Benchmark for LaOS (Cmce)

### Highest zone-center phonon (calculated without LO-TO splitting)
| source | value | notes |
|---|---|---|
| lab | 498 cm⁻¹ | powder, Raman |
| MACE-MPA-0 (machine-learned potential) | 468.1 cm⁻¹ | calculated |
| PBEsol | 501.9 cm⁻¹ | calculated |
| r2SCAN | 502.9 cm⁻¹ | calculated |

### Volume
| source | value | notes |
|---|---|---|
| lab | 19.43 Å³/atom | diffraction |
| vdW-DF-cx | 19 Å³/atom | calculated |
| PBEsol | 18.85 Å³/atom | calculated |
| PET-MAD-S 1.6 (machine-learned potential) | 19.39 Å³/atom | calculated |
| r2SCAN | 19.56 Å³/atom | calculated |
| PBEsol+D3(BJ) | 18.51 Å³/atom | calculated |
| PBE | 19.71 Å³/atom | calculated |
| vdW-DF3-opt2 | 19.29 Å³/atom | calculated |
| LDA | 18.64 Å³/atom | calculated |
| HSE06 | 19.4 Å³/atom | calculated |
| r2SCAN+D3(BJ) | 19.31 Å³/atom | calculated |
| MACE-MPA-0+D3(BJ) (machine-learned potential) | 19.09 Å³/atom | calculated |
| CHGNet 0.3.0 (machine-learned potential) | 19.55 Å³/atom | calculated |
| SevenNet-0 (machine-learned potential) | 19.63 Å³/atom | calculated |
| SCAN | 19.39 Å³/atom | calculated |

### Band gap
| source | value | notes |
|---|---|---|
| lab | 2.56 eV | optical gap, the onset of absorption within the sulphur pairs, at an unstated temperature, by diffuse reflectance, on a powder |
| rSCAN | 1.84 eV | calculated |
| AM05 | 1.42 eV | calculated |
| TASK | 2.29 eV | calculated |
| r2SCAN+D3(BJ) | 1.84 eV | calculated |
| GW (G₀W₀@HSE06) | 3.33 eV | calculated |
| r2SCAN | 1.83 eV | calculated |
| r2SCAN+D4 | 1.86 eV | calculated |
| LDA | 1.35 eV | calculated |
| HSE06 | 2.50 eV | calculated |
| SCAN | 1.85 eV | calculated |
| GW (G₀W₀@r2SCAN) | 3.06 eV | calculated |
| HISS | 3.01 eV | calculated |
| PBEsol | 1.37 eV | calculated |
| PBE | 1.46 eV | calculated |